Compound & Space group & Case & Functional & Volume [Å³ per atom] & observed \\
\hline
orthorhombic RbHS & Cmcm, #63 & +2% biaxial strain in the (001) plane & BEEF-vdW & 28.8 & - \\
SrAg5Cd & I-4m2 & - & PBEsol & 20.1 & - \\
Cs2HgGeSe4 & I-42m & - & AM05 & 33.3 & - \\
tetragonal Fe2Co3 & I4/mmm, #139 & - & EAM (force field) & 11.3 & - \\
tetragonal WNi4 & I4/mmm, #139 & - & MACE-MPA-0 (machine-learned potential) & 11.9 & WNi4 (I4/m): volume = 11.67 Å³/atom (diffraction) \\
cubic HgY & Pm-3m, #221 & - & LDA & 23.8 & volume = 24.96 Å³/atom (diffraction) \\
InBi & P4/nmm & - & HSEsol & 29.4 & volume = 29.88 Å³/atom (diffraction) \\
orthorhombic PdTeSe & Pmn21, #31 & - & optB86b-vdW & 23.2 & - \\
trigonal NbMoSe3Te & P3m1, #156 & - & HSE06+D3(BJ) & 20.5 & - \\
zincblende InN & - & - & PBEsol & 15.4 & InN (P63mc): volume = 15.39 Å³/atom (diffraction) \\
cubic RuSn & Pm-3m, #221 & - & PBEsol & 16.3 & - \\
cubic MgScIrGe & F-43m, #216 & - & PBEsol & 15.7 & - \\
K2ZnGeCl6 & R3 & -1.5% biaxial strain in the (10-10) plane & PET-OMAD-S (machine-learned potential) & 30.0 & - \\
tetragonal CaCdF4 & P4/mmm, #123 & - & WC & 13.2 & - \\
Pb3SiGe4 & Amm2 & - & MS-PBEl & 29.0 & - \\
monoclinic Sr4Sn4AsP3 & Cm, #8 & - & PBEsol & 27.7 & - \\
orthorhombic PdAg & Pmmn, #59 & - & PET-OMAD-S (machine-learned potential) & 15.5 & - \\
tetragonal FrSr2F5 & I4/mmm, #139 & - & r²SCAN & 20.3 & - \\
cubic TiCo2Ge & Fm-3m, #225 & -1% biaxial strain in the (110) plane & PBEsol & 11.8 & - \\
trigonal HfTiPtS6 & P3m1, #156 & - & rVV10 & 20.7 & - \\
rhombohedral PdSnTe2 & R-3m, #166 & - & PBEsol & 24.8 & - \\
tetragonal TaNbN & P4/nmm, #129 & - & rev-vdW-DF2 & 13.0 & - \\
Sn2PbZnSeTe3 & Amm2 & - & PBEsol & 29.6 & - \\
trigonal Bi4P2S3 & P-3m1, #164 & - & LDA & 24.2 & - \\